Computed values

[GGA-PBEsol] PbHfO3 (R3c): static εr = 74.1; vs expt.: PbHfO3 (perovskite): static permittivity = 100
[GGA-PBEsol] RaS2 (C2/c): mean electronic dielectric constant ε∞ = 5.237, polarization-averaged long-wavelength refractive index = 2.288
[TM] LiNbO3-type magnesium metastannate: E_f = -2.27 eV per atom
[evGW@r²SCAN] Rb2HgSe2 (I4/mmm), lattice fixed to that of K2HgSe2: computed minimum direct band gap = 3.959 eV
[GGA-PBEsol] Ti2W2C3 (I4/mmm): bulk resistivity at room temperature = 33.8 μΩ cm
[LDA] LiBiOSe (P4/nmm): E_f = -1.26 eV per atom
[r²SCAN] rock-salt barium monotelluride (Fm-3m): Hill-averaged shear modulus GH = 18.01 GPa, Hill Young's modulus EH = 45.21 GPa, elastic modulus C11 = 73.09 GPa, elastic modulus C12 = 9.66 GPa, elastic modulus C44 = 12.09 GPa, ω_max(Γ) of the simulation cell = 100.7 cm⁻¹
[GGA-PBEsol] FrInO2 (I-42d), [100] axis strained uniaxially by +2%: strain-induced change in total energy = 1.621 meV per atom, σ (uniaxial, tension positive) = 1.280 GPa
[r²SCAN+rVV10] HfSi2 (P6222): average volume per atom = 15.9 Å3/atom; vs expt.: HfSi2 (Cmcm): volume = 16.23 Å³/atom (diffraction)
[r²SCAN] wurtz-stannite AgCd2GaSe4 (Pmn21): average volume per atom = 26.9 Å3/atom
[GGA-PBEsol] monoclinic tungsten diphosphide, +1.5% isotropic strain within the (100) plane: density of states within about 0.2 eV of the Fermi energy = 0.279 states/eV per atom, strain-induced change in total energy = 7.886 meV per atom, mean in-plane normal stress in the tension-positive convention = 5.755 GPa
[OFR2] Cs3RbAu2AsP (Pm): average volume per atom = 33.7 Å3/atom